formula, space group, system, functional, remark, result, expt.
Li8GeO6, P63cm, -, PET-OMat-S (machine-learned potential), -, average volume per atom 10 Å^3/atom, volume = 9.37 Å³/atom (diffraction)
ScGaN2, P4/mmm, -, PW91, -, formation energy from the elements -0.9 eV per atom, -
CoNiAl, F-43m, -, SevenNet-l3i5 (machine-learned potential), -, formation energy from the elements -0.1 eV per atom, -
NiAs-type MnSe, P6₃/mmc, "uniaxial ε_[1-100] = +1%, ε⊥ = 0", PBE, doubtful: the gap is so narrow that the bands may be crossed or inverted, calculated lowest direct bandgap 0.552 eV, MnSe (F-43m): band gap = 3.4 eV (film)